Simulation summary

Crystal  Space group  Functional  Result  experiment
Li5CsS3  No. 129  DFT (r2SCAN)  E_f -1.45 eV atom⁻¹  -
CrAl2FeO6  No. 7  r2SCAN+U  magnetization M 0.00 Bohr magnetons per atom  -
Fe2ScP2  No. 139  DFT (r2SCAN)  modulus of elasticity in shear 126.7 GPa; Young's modulus 311 GPa  -
B3 CaTe  -  HSEsol  theoretical bandgap energy 3.77 eV  CaTe (Fm-3m): optical gap = 4.1 eV